Computed values

Formula, Symmetry, Case, Method, Volume [Å3/atom], expt.
orthorhombic NbZr₂O₆, "Immm, No. 71", -, PET-MAD-S 1.6 (machine-learned potential), 11, -
rhombohedral CdZnSn₂O₆, "R3, No. 146", "R3 ordering, 46% unlike pairs", PBEsol, 12, -
rocksalt MgS, -, -, MACE-MPA-0 (machine-learned potential), 18, volume 17.61 Å³/atom (diffraction)
8H-ZnS, -, -1.5% isotropic strain within the (101̄0) plane, SevenNet-l3i5+D3(BJ) (machine-learned potential), 19, "unstrained ZnS (8-layer polytype, P63mc): volume 19.71 Å³/atom (diffraction)"
CdI2-type HfS₂, -, +0.8% isotropic strain within the (0001) plane, PET-MAD-S 1.6+D3(BJ) (machine-learned potential), 23, -
WNbS4, P-6m2, -, PBE+D3(BJ), 18, -
hexagonal GeHfO₄, "P6̄m2, No. 187", -, PW91, 26, GeHfO4 (I41/a): volume 10.34 Å³/atom (diffraction)
ZrAl, P4/mmm, +1.6% uniaxial strain along [001], r2SCAN, 19, -
monoclinic MnSbS₂Br, "C2/m, No. 12", magnetic moments reversed on every other (001) plane, PBE, 24, MnSbS2Br (C2/m): volume 23.38 Å³/atom (diffraction)
hexagonal HfMn₆Sn₆, "P6/mmm, No. 191", magnetic moments reversed on every other (0001) plane, PBEsol, 17, -
WMo3O8, P-6m2, -, rev-vdW-DF2, 11, -
triclinic Li₄H₄SeSO₁₀, "P1, No. 1", -, PBEsol, 11, -
trigonal WMoAl₁₀, "P312, No. 149", uniaxial [11̄00] strain of +1.5%, EAM (force field), 17, -
orthorhombic InGaPSb, "Pmm2, No. 25", -1.2% isotropic strain within the (100) plane, vdW-DF-cx, 27, -
Pd3IrPt2Ge3, Pm, -1.5% biaxial strain in the (010) plane, PET-OMat-S (machine-learned potential), 16, -
hexagonal WSn₂, "P6₂22, No. 180", -, PET-OMAD-S (machine-learned potential), 19, -